Computed values

MoSn2 (P6222), (0001) surface, 9.9 Å film by LDA => calculated band-gap energy 0.00 eV
ordered Na0.25Li0.75I (Pm-3m, no. 221) by PBE => compression modulus 19 GPa
Mg2SnSiO6 (Cc, no. 9) by rigid-ion Morse (force field) => atomic volume 11.0 Å³ per atom
AuGaAl (I-4m2), In substituting for Ga, under +4.5% of biaxial strain in the (001) plane, 1 in 8 by SCAN => density of states within about 0.4 eV of the Fermi energy 0.272 states/eV per atom
B2 IrAl (Pm-3m) by TPSS (remark: doubtful) => density of states within about 0.4 eV of the Fermi energy 0.255 states/eV per atom
KNaMg2As2 (Pmm2), S substituting for As (site 2 of 2), under -1.5% of biaxial strain in the (100) plane, 1 in 8 by MACE-MPA-0 (machine-learned potential) => substitution energy -1.09 eV
Ba2ZrSnO6 (P4/mmm, no. 123), neutral O monovacancy (V_O) (next to 2 Zr), 30-atom host supercell, chemical potentials taken from the elemental phases by LAK (remark: doubtful: it includes the strain energy of another functional's geometry) => energy of formation 7.35 eV
ordered Mg0.5Zn0.5O(11-20) (P3m1, no. 156), slab thickness = 4.9 Å by r2SCAN+rVV10 => ionisation energy 5.84 eV
SnC (P3m1) by LDA => density of states within about 0.2 eV of the Fermi energy 0.090 states/eV per atom
HgCdSeTe (R3m, no. 160), neutral Te monovacancy (V_Te), simulation box of 28 atoms by r2SCAN0 => calculated largest spacing between adjacent energy levels near the Fermi level 2.543 eV, calculated energy separation between the highest filled and lowest empty states 2.543 eV
La3YAl4O12 (Im-3m, no. 229) by PBE => calculated band-gap energy 3.31 eV
HfMo2 (Fd-3m, no. 227), neutral Hf monovacancy (V_Hf), simulation box of 24 atoms by PBEsol => avg. 1NN radial relaxation around the defect (+ outward, − inward) -0.007 Å, maximum change in position of a host atom 0.009 Å
Fe(111) (Fm-3m, no. 225), slab thickness = 5.9 Å by r²SCAN (remark: doubtful) => WF 5.26 eV; vs measured: Fe (bcc, Im-3m): work function = 4.81 eV (single crystal, (111) face, photoemission)
wurtzite BP (P63mc) by PBEsol => calculated band-gap energy 0.82 eV; vs measured: BP (F-43m): band gap = 2.0 eV (300 K)
monoclinic ZrO2(100), slab thickness = 5.1 Å by PBE0@PBE => calculated band-gap energy 5.90 eV; vs measured: bulk ZrO2 (P21/c): band gap = 5.3 eV
BaPdF4 (I4/mcm, no. 140) by PBE => unit cell dimension a 6.274 Å, cell length c 11.04 Å; vs measured: a = 6.12, c = 10.981 Å (KBrF4 type)